Simulation summary

PET-MAD-S 1.6+D3(BJ) (machine-learned potential) predicts that Ga9NAs8 [P31m, No. 157] ((10-10) biaxial strain, ε = +2.4%) has a lowest optical phonon at the zone centre (negative if imaginary) of 60.19 cm⁻¹.
WC predicts that ordered GaP0.5As0.5 [Pmn21, No. 31] (constrained to the In2PAs lattice) has a calculated band gap of 0.0 eV. In the lab, unstrained GaP0.5As0.5 (alloy, F-43m) shows a band gap of 2.0 eV (300 K).
r2SCAN meta-GGA gives La2NbAsO8 [I-4m2, No. 119] a mean electron mass of 1.90 electron masses.
HSE06 hybrid DFT gives MgScNO [P4/mmm, No. 123] a calculated smallest direct gap of 1.999 eV.
HSE06 hybrid DFT predicts that Sr2Mg3O5 [Immm, No. 71] (+0.8% uniaxial strain parallel to [001]) has a volume of 13 Å³ per atom.
GGA-PBEsol gives Y3ZrO [Pm-3m] a lowest optical phonon at the zone centre (negative if imaginary) of 129.3 cm⁻¹, an electron-phonon coupling constant λ of 0.563 and an electrons' mean free path at 300 K of 2.892 nm.
PET-MAD-S 1.6 (machine-learned potential) gives ordered Si0.25Ge0.75 [R3m, No. 160] an energy of formation of 0.0 eV per atom.
PET-OMat-S (machine-learned potential) gives PtCuPS2 [Cmc21] (remark: without LO-TO splitting) a top optical phonon of 464 cm⁻¹.
HSE06 hybrid DFT gives ordered LiGeAs0.25P0.75 [R3m, No. 160] (remark: doubtful: the cell and its end members may not have kept one structure) an energy of mixing from LiGeP and LiGeAs in the R3m structure of 3.118 meV/atom.
GGA-PBEsol gives La2O2Te [P-3m1, No. 164] a volume of 22 Å³ per atom. When La2O2Te (I4/mmm) is measured, the volume is 22.26 Å³/atom (diffraction).
HSE06 hybrid DFT gives ordered CsMg0.5Cd0.5As0.25P0.75 [Fmm2, No. 42] an energy of formation of -0.6 eV per atom.
r2SCAN meta-GGA predicts that K2InCl5 [C2, No. 5] (constrained to the K2InBr5 lattice) has a lowest optical phonon at the zone centre (negative if imaginary) of 39.15 cm⁻¹.